DFT results

Calculations on hexagonal CaLa3 (P-6m2, hexagonal) with AM05 yield a frequency of the lowest Γ-point optical mode (negative values denote imaginary frequencies) of 24.90 cm-1.
Calculations on trigonal DyFe2O6 (P-31m, trigonal) with CHGNet 0.3.0 (machine-learned potential) (remark: without LO-TO splitting) yield a highest optical phonon frequency at Γ of 576 cm-1.
With r2SCAN+rVV10, we obtain for monoclinic Tl2PdHgCl6 (C2/m, monoclinic) (sheared by +3% between the [001] and [010] axes) a computed band gap Eg of 1.61 eV.
With DFT-PBEsol, we obtain for rhombohedral BePb3S3Se (R3m, rhombohedral) a crystal density of 7.421 g/cm3, a mean nearest-neighbour (NN) spacing of 2.772 angstrom, a lattice parameter along the a axis of 3.924 angstrom, a lattice parameter c of 40.57 angstrom and an average Be-site bond length (6 nearest neighbors) of 2.532 angstrom.
Calculations on Cu8PdPt (P4/m) with r2SCAN+SOC (remark: doubtful) yield a D(E) averaged from about 0.2 eV below to about 0.2 eV above EF of 0.372 states/eV per atom.
In experiments on Ti2S (Pnnm), the volume is 14.72 Å³/atom (diffraction). With HSE12, we obtain for hexagonal Ti2S (P63/mmc, hexagonal) a V/N of 15.6 Å³ per atom.
With DFT (LDA), we obtain for MgAg2SiS4 (I-42m) a bulk modulus K of 75 GPa.
Measurements on NiO (Fm-3m) find a volume of 9.11 Å³/atom (diffraction). With LDA+U, we obtain for rhombohedral NiO (R-3m, rhombohedral) a V/N of 8.2 Å³ per atom.
With MACE-MPA-0+D3(BJ) (machine-learned potential), we obtain for trigonal Sr2CaS3 (P-3m1, trigonal) a V/N of 25.4 Å³ per atom.
Calculations on calcite-type ScBO3 (R-3c, rhombohedral) with PET-OMAD-S (machine-learned potential) yield a modulus of rigidity (Hill average) of 77.32 GPa, a VRH Young's modulus of 200.9 GPa, an elastic stiffness constant C11 of 328.5 GPa, an elastic stiffness constant C12 of 130.9 GPa, an elastic stiffness constant C13 of 110.1 GPa and an elastic stiffness constant C33 of 196.8 GPa.
Calculations on Na3Sr3AsSb2 (P-62m) with PBEsol+D3(BJ) yield a ΔHf of -0.89 eV per atom.
Calculations on Cu2HgSnSe2Te2 (C2) with DFT-PBEsol yield a V/N of 26.7 Å³ per atom.
With rVV10, we obtain for rhombohedral Pb2Sb2STe4 (R3m, rhombohedral) a V/N of 33.9 Å³ per atom.
As measured, MgF2 (P42/mnm) at ambient pressure has a band gap of 12.2 eV. With MS2, we obtain for PdF2-type MgF2 (under an applied pressure of 4 GPa) a computed band gap Eg of 7.83 eV.
With PET-OMAD-S (machine-learned potential), we obtain for orthorhombic La3NAs2 (Immm, orthorhombic) a ΔHf of -1.26 eV per atom.
In the lab, MgTiO3 (R-3) shows a bulk modulus of 161 GPa (single crystal, high-pressure single-crystal X-ray diffraction). Calculations on LiNbO3-type MgTiO3 (R3c, rhombohedral) with rigid-ion Morse (force field) yield a bulk modulus K of 195 GPa.